DFT results

## ZnMgO2 (Pmn21), (001) plane strained biaxially by -0.5%
PBEsol results
remark: without LO-TO splitting
ω_max(Γ): 588 1/cm

## half-Heusler yttrium palladium bismuthide (F-43m)
PBEsol results
remark: without LO-TO splitting
ω_max(Γ): 163 1/cm

## CoMnAs (P4/nmm)
MACE-MPA-0 (machine-learned potential) results
remark: without LO-TO splitting
ω_max(Γ): 257 1/cm

## chalcopyrite silver indium selenide
PET-OMat-S (machine-learned potential) results
remark: without LO-TO splitting
ω_max(Γ): 192 1/cm
experiment: highest zone-centre phonon 219 cm⁻¹ (single crystal, polarised far-infrared reflectivity at room temperature)

## NbMoS4 (P-6m2), (0001) plane strained biaxially by +1.2%
GFN1-xTB (tight binding) results
remark: without LO-TO splitting
ω_max(Γ): 392 1/cm

## PbSnS2 (P4/mmm)
r2SCAN results
remark: without LO-TO splitting
ω_max(Γ): 126 1/cm

## TiZrN2 (P4/mmm)
PBE results
remark: without LO-TO splitting
ω_max(Γ): 554 1/cm

## HgSnS2 (P4/mmm)
vdW-DF-C09 results
remark: without LO-TO splitting
ω_max(Γ): 211 1/cm

## WSnO5 (Pmn21)
PET-MAD-S 1.6 (machine-learned potential) results
remark: without LO-TO splitting
ω_max(Γ): 967 1/cm

## MoSTe (R3m), +1.5% biaxial strain in the (0001) plane
PET-OMAD-S+D3(BJ) (machine-learned potential) results
remark: without LO-TO splitting
ω_max(Γ): 405 1/cm

## BaCuSeF (P4/nmm)
LDA results
remark: without LO-TO splitting
ω_max(Γ): 286 1/cm

## CdCl2-type cadmium bromide
PBE+D3(BJ) results
remark: without LO-TO splitting
ω_max(Γ): 160 1/cm

## WTa2C3 (C2/m)
PET-OMAD-S (machine-learned potential) results
remark: without LO-TO splitting
ω_max(Γ): 714 1/cm

## magnesium germanium nitride (R-3m), +0.8% uniaxial strain parallel to [0001]
PBE results
remark: without LO-TO splitting
ω_max(Γ): 646 1/cm

## ZnCuLa (Imm2)
PBE+D3(BJ) results
remark: without LO-TO splitting
ω_max(Γ): 183 1/cm

## Li2CuCl3 (P-3m1)
PET-OMat-S (machine-learned potential) results
remark: without LO-TO splitting
ω_max(Γ): 380 1/cm

## zinc metagermanate (R-3), cell parameters taken from ZnSnO3
rigid-ion Morse (force field) results
remark: without LO-TO splitting
ω_max(Γ): 774 1/cm

## hcp iron (P63/mmc), +3% uniaxial strain parallel to [11-20]
EAM (force field) results
remark: without LO-TO splitting
ω_max(Γ): 248 1/cm

## SnSi4C5 (P3m1), +1.5% (11-20) biaxial strain, out-of-plane dimension fixed
MACE-MPA-0+D3(BJ) (machine-learned potential) results
remark: without LO-TO splitting
ω_max(Γ): 809 1/cm

## Sc3LaB (Pm-3m)
WC results
remark: without LO-TO splitting
ω_max(Γ): 425 1/cm

## high quartz (silica), (0001) plane strained biaxially by +0.5%
PET-OMat-S (machine-learned potential) results
remark: without LO-TO splitting
ω_max(Γ): 1161 1/cm
experiment: unstrained SiO2 (P42/mnm): highest zone-centre phonon 966.2 cm⁻¹ (Raman)

## fluorite-type tin dioxide
PBEsol results
remark: without LO-TO splitting
ω_max(Γ): 517 1/cm
experiment: SnO2 (rutile, P42/mnm): highest zone-centre phonon 777 cm⁻¹ (single crystal, B2g mode)

## CrV2N3 (Immm)
SevenNet-l3i5 (machine-learned potential) results
remark: without LO-TO splitting
ω_max(Γ): 501 1/cm

## cuprite copper(I) oxide, +4.5% (001) biaxial strain, out-of-plane dimension fixed
PBE results
remark: without LO-TO splitting
ω_max(Γ): 524 1/cm
experiment: unstrained Cu2O (Pn-3m): highest zone-centre phonon 637 cm⁻¹ (Γ4- (Γ15-) mode)

## AgCuCl2 (P-4m2), external pressure of 3 GPa
MACE-MPA-0 (machine-learned potential) results
remark: doubtful: it relaxed to a cell whose proportions differ from the given one's by over 8%; without LO-TO splitting
ω_max(Γ): 235 1/cm

## AlGa5P4As2 (Cm)
GFN1-xTB (tight binding) results
remark: without LO-TO splitting
ω_max(Γ): 381 1/cm

## iron arsenide (P63/mmc), cell parameters taken from FeSb
MACE-MPA-0 (machine-learned potential) results
remark: without LO-TO splitting
ω_max(Γ): 168 1/cm

## AlCd3Au3As (Pmm2)
SevenNet-0 (machine-learned potential) results
remark: without LO-TO splitting
ω_max(Γ): 249 1/cm

## cesium bromide (Pm-3m), cell parameters taken from CsCl
PBEsol results
remark: without LO-TO splitting
ω_max(Γ): 97 1/cm
experiment: unstrained CsBr (Pm-3m): highest zone-centre phonon 76.39 cm⁻¹ (measured phonon dispersion)

## lonsdaleite germanium, +1.6% uniaxial strain parallel to [11-20]
PBE results
remark: without LO-TO splitting
ω_max(Γ): 270 1/cm
experiment: unstrained Ge (4-layer polytype, P63/mmc): highest zone-centre phonon 299 cm⁻¹ (powder, Raman)

## Ru2LaGe2 (I4/mmm)
PBEsol results
remark: without LO-TO splitting
ω_max(Γ): 288 1/cm

## Al2PSb (P3m1), -1.5% uniaxial strain parallel to [11-20]
PBEsol results
remark: without LO-TO splitting
ω_max(Γ): 413 1/cm